Computed values

monoclinic Zn2PbCs2Se4 (C2/m) by M11 → calculated smallest direct gap 6.833 eV
rutile GeO2 (P42/mnm), +2.4% uniaxial strain along [110] by TASK → calculated smallest direct gap 2.994 eV; vs experiment: unstrained GeO2 (rutile, P42/mnm): band gap 4.68 eV (10 K, optical absorption)
tetragonal Al3CuAs2S2 (P-4m2) by MACE-MPA-0 (machine-learned potential) → shear modulus (Hill average) 30.99 GPa, Young's modulus (Hill average) 81.92 GPa, elastic constant C11 129.2 GPa, elastic constant C12 37.25 GPa, elastic constant C13 64.47 GPa, elastic constant C33 97.83 GPa
MgGeN2O8 (C2/m) by MACE-MPA-0+D3(BJ) (machine-learned potential) (remark: doubtful: it relaxed to a cell whose proportions differ from the given one's by over 8%) → volume 10.3 Å³ per atom
TaTi5C4Si2 (P3m1) by SevenNet-l3i5 (machine-learned potential) → lowest optical phonon at the zone centre (negative if imaginary) 63.15 cm⁻¹
trigonal GeHgS2 (P-3m1) by DFT (PBEsol) → shear modulus (Hill average) 11.01 GPa, Young's modulus (Hill average) 29.53 GPa, elastic constant C11 101.6 GPa, elastic constant C12 42.14 GPa, elastic constant C13 8.96 GPa, elastic constant C33 26.65 GPa
hexagonal Nb3V2N5 (P-6m2) by DFT (PBEsol) (remark: doubtful) → phonon-limited resistivity at 300 K 30.9 μΩ cm
Ga2Si2O7 (Fd-3m) by DFT (r2SCAN) (remark: without LO-TO splitting) → highest zone-center phonon 955 cm⁻¹